Simulation summary

* trigonal Sn5Li13 [P-3m1], at 6 GPa: PBEsol volume 15.2 Å³ per atom; vs observed: Sn5Li13 (P-3m1) at ambient pressure: volume 18.20 Å³/atom (diffraction)
* hexagonal close-packed zirconium, +1% uniaxial strain along [0001]: EAM (force field) lowest optical phonon at the zone centre (negative if imaginary) 86.06 cm⁻¹
* monoclinic MoZrS4 [P2/m], at 8 GPa: GFN1-xTB (tight binding) (remark: doubtful: it relaxed to a cell whose proportions differ from the given one's by over 8%) computed band gap 0.00 eV
* antifluorite magnesium germanide, at 1 GPa: r²SCAN+rVV10 hole mass (harmonic mean over directions) 0.207 m_e; vs observed: Mg2Ge (Fm-3m) at ambient pressure: hole mass 0.31 m_e (quoted in a review)
* cubic lanthanum aluminate [Pm-3m]: PBEsol volume 10.8 Å³ per atom; vs observed: volume 11.08 Å³/atom (diffraction)
* orthorhombic HfW5Si9 [Fmm2]: PBE density of states within about 0.4 eV of the Fermi level 0.182 states/eV per atom
* monoclinic CaCdMg2Te4 [Cm]: PW91 computed band gap 1.78 eV
* Sb2SeTe2, nanosheet, -1.5% uniaxial strain along a shortest lattice vector: PBE0@PBE computed band gap 1.67 eV
* rhombohedral YLuO2F2 [R3m]: SevenNet-0 (machine-learned potential) elastic constant C44 75.56 GPa, Poisson's ratio (Hill average) 0.299, longitudinal speed of sound in a polycrystal 5.549 km/s, transverse speed of sound in a polycrystal 2.970 km/s, elastic Debye temperature 420.5 K
* trigonal BiSn2Co7Ag2 [P3m1]: PBE density 10.19 g/cm³, mean distance to the nearest neighbour 2.576 Å, lattice constant a 4.337 Å, lattice constant c 10.75 Å, mean distance from the Co site to its 14 nearest neighbours 2.840 Å
* monoclinic HfSn2GeSi2N8 [Cm], +0.8% uniaxial strain along [001]: PBEsol energy relative to the unstrained cell 0.708 meV/atom, uniaxial stress, positive in tension 2.612 GPa
* monoclinic La2OSe2 [P21/c], +0.8% biaxial strain in the (001) plane: PBEsol energy relative to the unstrained cell 1.120 meV/atom, mean in-plane stress, positive in tension 0.980 GPa